DFT results

vdW-DF-C09 gives barium zirconium sulfide (BaZrS3) (space group No. 167) a computed Eg of 0.8 eV. When BaZrS3 (distorted perovskite, Pnma) is measured, the band gap is 1.81 eV (ceramic, 300 K, photoluminescence).

DFT (PBEsol) gives Pb3S2Cl2 (space group No. 12) a mean high-frequency relative permittivity of 7.094 and an orientationally averaged refractive index in the long-wavelength limit of 2.663.